Simulation summary

formula & symmetry & system & lab value & theory & remark & average volume per atom [Å3/atom] \\
\hline
NbCr$_{3}$C$_{4}$ & Pmmm, #47 & - & - & DFT-PBE & - & 9.4 \\
Au$_{2}$Cu$_{2}$InSn & I4mm, #107 & - & - & DFT-r2SCAN & - & 17.9 \\
Hf$_{7}$V & P$\bar{6}$m2, #187 & - & - & PET-OMAD-S (machine-learned potential) & - & 20.7 \\
CdBe5S3Te3 & P3m1 & - & - & PET-OMAD-S (machine-learned potential) & - & 19.5 \\
β-Si$_{3}$N$_{4}$ & - & +1.5% (0001) biaxial strain & unstrained Si3N4 (P63/m): volume = 10.39 Å³/atom (150 K, diffraction) & DFT-PBE & - & 10.9 \\
CsLiAu2Cl6 & I-4m2 & - & - & PBEsol+D3(BJ) & - & 26.6 \\
Ge3Si3N8 & C2 & -0.5% uniaxial strain along [100] & - & DFT-PBE & - & 10.6 \\
ZnC$_{2}$Se$_{2}$ & Pc, #7 & +2.4% (010) biaxial strain & - & DFT-PBEsol & - & 15.5 \\
MnHfO$_{3}$ & R3c, #161 & - & - & MACE-MPA-0 (machine-learned potential) & not the ground state & 12.7 \\
pyrite-type MgF$_{2}$ & - & - & MgF2 (P42/mnm): volume = 10.88 Å³/atom (diffraction) & SevenNet-0 (machine-learned potential) & - & 10.4 \\
scheelite-type CaWO$_{4}$ & - & P = 6 GPa & CaWO4 (I41/a) at ambient pressure: volume = 13.03 Å³/atom (diffraction) & DFT-PBE & - & 12.6 \\
bcc Nb & - & - & volume = 17.98 Å³/atom (diffraction) & PW91 & - & 18.0 \\
ordered Zr$_{0.5}$Ti$_{0.5}$O$_{2}$ & Cmmm, #65 & +1% (001) biaxial strain & - & DFT-PBE & - & 12.0 \\
ZrSnSSe3 & P3m1 & - & - & SevenNet-l3i5+D3(BJ) (machine-learned potential) & - & 24.7 \\
Ga$_{2}$AlP$_{3}$ & P3m1, #156 & +1% (0001) biaxial strain & - & DFT-r2SCAN & - & 20.9 \\
CuO & P4/nmm & - & CuO (C2/c): volume = 10.13 Å³/atom (diffraction) & DFT (LDA) & - & 10.9 \\
Ni$_{2}$Cu$_{3}$ & C2/m, #12 & -1.5% (001) biaxial strain & - & DFT-PBEsol & - & 10.7 \\
ordered Ga$_{0.25}$In$_{0.75}$N & P$\bar{4}$3m, #215 & - & - & PET-OMat-S (machine-learned potential) & - & 14.9 \\
WMoN2 & P-3m1 & - & - & SevenNet-0 (machine-learned potential) & - & 10.3 \\
TiTaGe$_{2}$Si$_{2}$ & F222, #22 & - & - & vdW-DF & - & 16.2 \\
Au$_{2}$PdPbO$_{4}$ & I$\bar{4}$m2, #119 & - & - & DFT-PBE & - & 14.6 \\
VRuO$_{3}$ & R32, #155 & - & - & SevenNet-l3i5 (machine-learned potential) & doubtful: it relaxed to a cell whose proportions differ from the given one's by over 8% & 10.9 \\
LaAlO$_{3}$ & I4/mcm, #140 & - & LaAlO3 (Pm-3m): volume = 11.08 Å³/atom (diffraction) & MACE-MPA-0 (machine-learned potential) & - & 11.2 \\
EuAu$_{4}$As$_{4}$P$_{2}$ & C2/c, #15 & - & - & PBE+U & - & 21.9 \\
Ag3Cu3Sn2 & Pmm2 & +2% biaxial strain in the (001) plane & - & PET-OMAD-S (machine-learned potential) & - & 16.3 \\
Sn$_{3}$Ge$_{2}$Si & Cm, #8 & - & - & GFN1-xTB (tight binding) & - & 27.9 \\
TiO$_{2}$(B) & C2/m, #12 & ε_[010] = -2%, uniaxial & unstrained TiO2 (P42/mnm): volume = 10.39 Å³/atom (300 K, diffraction) & PET-OMAD-S (machine-learned potential) & - & 11.7 \\
monoclinic Cr$_{3}$Se$_{4}$ & C2/m, #12 & ε_[010] = +1%, uniaxial & - & DFT (LDA) & - & 18.1 \\
Zr3TiSe8 & Amm2 & - & - & DFT-r2SCAN & - & 27.5 \\
Hf$_{2}$NbTa$_{2}$C$_{5}$ & Imm2, #44 & - & - & DFT-PBE & - & 11.7 \\
PtCuGa2 & P4/mmm & - & - & DFT-PBE & - & 15.0 \\
hcp Ta & P6$_{3}$/mmc, #194 & - & Ta (P-421m): volume = 18.44 Å³/atom (295 K, diffraction) & DFT-PBEsol & - & 18.1 \\